Computed values

Formula	Symmetry	System	experimental value	Functional	Remark	Result
monoclinic CsSnFBr$_{2}$	P2$_{1}$/m	(010)-oriented surface, 13.1 Å thick layer	-	optB88-vdW	doubtful: the cells may differ in a second way, such as a distortion that only some of them made, so their differences needn't come from the stated change	ionization potential 5.34 eV
cubic BaSrAgSb	F-43m	lead atom occupying an antimony lattice site, substitution level 1/8	-	LDA	doubtful: it includes the strain energy of another functional's geometry	energy of substitution 0.94 eV
monoclinic RhSbO$_{4}$	P2$_{1}$/c	-	-	BLYP	-	orientationally averaged effective hole mass (harmonic average) 2.587 mₑ
trigonal Pd$_{2}$In$_{3}$	P-3m1	beryllium atom occupying a palladium lattice site, substitution level 1/18	-	GGA-PBEsol	doubtful	energy of substitution 1.94 eV
tetragonal MgRh$_{3}$In$_{2}$	P4/mmm	thallium atom occupying an indium lattice site, substitution level 1/8	-	GGA-PBEsol	-	mean density of states in a window of roughly ±0.4 eV centred on E$_{F}$ 0.294 states/eV per atom
orthorhombic BeZn$_{7}$Te$_{8}$	Amm2	mercury atom occupying a zinc lattice site (site 1 of 4), substitution level 1/14	-	HSE	-	calculated widest DOS gap near the Fermi level E$_{F}$ 2.172 eV; calculated E$_{gap}$ (HOMO-LUMO) 2.172 eV
tetragonal Hf$_{3}$Fe$_{2}$In	P4/mmm	(101)-oriented surface, 11.7 Å thick layer	-	GGA-PBEsol	-	workfunction 3.81 eV
4H-stannic sulfide	P6$_{3}$mc	-	band gap 2.22 eV (4-layer polytype, optical absorption)	OFR2	-	calculated widest DOS gap near the Fermi level E$_{F}$ 1.382 eV; calculated E$_{gap}$ (HOMO-LUMO) 1.382 eV
Nb	Fd-3m	(111) surface, 6.6 Å film	Nb (Im-3m): mean surface energy 2.1 J/m² (high temperature, printed temperature unit doubtful)	WC	doubtful: it includes the strain energy of another functional's geometry	surface energy σ 2.57 J/m^2
tetragonal Hf$_{4}$FeGa	P4/mcc	-	-	MACE-MPA-0 (machine-learned potential)	-	elastic stiffness constant C$_{44}$ 38.68 GPa; Poisson's ratio (Voigt–Reuss–Hill average) 0.324; aggregate compressional wave velocity V$_{P}$ 3.595 km/s; polycrystalline transverse sound velocity 1.834 km/s; Debye temperature (elastic) 228.3 K
CaNi5Al7	Imm2	neutral Ni vacancy (next to 6 Al and 4 Ni), 26-atom cell	-	r²SCAN	-	mean outward displacement of first-shell atoms from the defect site 0.034 Å; largest displacement of a host atom 0.118 Å
trigonal Ba$_{3}$Hf$_{2}$VO$_{9}$	P-3m1	neutral vacancy on the hafnium sublattice, calculated in a cell of 30 atoms	-	r²SCAN	doubtful	mean density of states in a window of roughly ±0.4 eV centred on E$_{F}$ 0.270 states/eV per atom; total magnetization of the cell 1.93 μB; largest atomic spin magnetic moment 0.578 μB
monoclinic Hf$_{3}$ZrS$_{7}$Se	Pm	neutral vacancy on the sulfur sublattice (site 1 of 7), calculated in a cell of 24 atoms	-	vdW-DF-C09	doubtful: the moment doesn't fit the electron count, so bands are partly filled on this k-mesh	total magnetization of the cell 1.572 μB; largest atomic spin magnetic moment 0.367 μB
monoclinic In$_{5}$AlAs$_{2}$Sb$_{4}$	Pm	hafnium atom occupying an indium lattice site (site 1 of 5), substitution level 1/10	-	r²SCAN	-	lattice parameter a 7.805 Å; cell length b 4.492 Å; c-axis lattice parameter 10.96 Å; mean dopant-site bond length (CN = 4) 2.754 Å; change in average atomic volume 0.461 %
CrB4	Immm	-	volume 7.45 Å³/atom (diffraction)	HSE	-	atomic volume 7.2 Å3/atom
Hf2WGa3	R-3m	-	-	HSE	-	atomic volume 17.2 Å3/atom
monoclinic Ba$_{2}$MnO$_{3}$	C2/c	sulfur atom occupying an oxygen lattice site (site 2 of 4), substitution level 1/12	-	r²SCAN+rVV10	not the ground state	total magnetization of the cell 20 μB; largest atomic spin magnetic moment 4.029 μB
triclinic CdCu$_{5}$As$_{2}$S$_{6}$Se$_{2}$	P1	middle dopant pair	-	r²SCAN	-	closest separation of the Cd atom pair 5.457 Å
triclinic SnGeTe$_{3}$S	P1	-	-	GGA-PBEsol	-	average distance between Te and its 2 nearest neighbours 2.730 Å
rhombohedral LaAlS$_{3}$	R-3c	-	-	r²SCAN	-	heat of formation -1.81 eV per atom
monoclinic Bi$_{3}$InSb$_{2}$Te$_{9}$	Cm	sheet, 1-layer	-	SevenNet-0+D3(BJ) (machine-learned potential)	-	cleavage energy E$_{cl}$ 0.44 J/m^2
monoclinic Ge$_{2}$SbTe$_{4}$	C2/m	(110)-oriented surface, 11.6 Å thick layer	-	HSEsol	-	calculated band-gap energy 0.00 eV
monoclinic Li$_{3}$AlGa$_{2}$O$_{6}$	Cm	-	-	GGA-PBEsol	-	heat of formation -2.09 eV per atom
orthorhombic Zr$_{3}$AlN	Cmcm	lead atom occupying a zirconium lattice site (14-fold site), dopant: Pb, 5.56%	-	r²SCAN	-	mean density of states in a window of roughly ±0.4 eV centred on E$_{F}$ 0.556 states/eV per atom
monoclinic AgGe$_{2}$AsP$_{2}$	Cc	-	-	SevenNet-0 (machine-learned potential)	-	atomic volume 22.8 Å3/atom
monoclinic Hf$_{3}$WC$_{4}$	C2/m	-	-	r²SCAN	-	lattice parameter a 10.70 Å; cell length b 3.219 Å; c-axis lattice parameter 5.571 Å; theoretical density 13.49 g/cm^3; mean nearest-neighbour (NN) spacing 2.245 Å; β (conventional cell) 100.1 deg
tetragonal calcium nickel nitride	P4$_{2}$/mmc	boron atom occupying a nitrogen lattice site, substitution level 1/8	-	HSE	-	energy of substitution 2.06 eV
cubic Cs$_{2}$KRhCl$_{6}$	Fm-3m	-	-	r²SCAN+SOC	-	electron band mass 0.98 mₑ
hexagonal SrMgZn	P-6m2	(11-20)-oriented surface, 12.0 Å thick layer	-	MACE-MPA-0 (machine-learned potential)	-	surface energy σ 0.57 J/m^2
CaMg4Rh	Pmma	neutral Mg-on-Ca antisite, 24-atom cell, from the pure elements	-	GGA-PBEsol	-	formation energy 0.71 eV
monoclinic CrSeI	P2$_{1}$/m	-	-	rVV10	-	polycrystalline shear modulus in the Voigt-Reuss-Hill approximation 14.46 GPa; Hill-averaged Young's modulus 36.89 GPa; largest atomic spin magnetic moment 2.970 μB; Poisson's ratio (Voigt–Reuss–Hill average) 0.276
rhombohedral YTaN$_{2}$	R-3m	(10-10)-oriented surface, 5.6 Å thick layer	-	GGA-PBEsol	-	workfunction 3.73 eV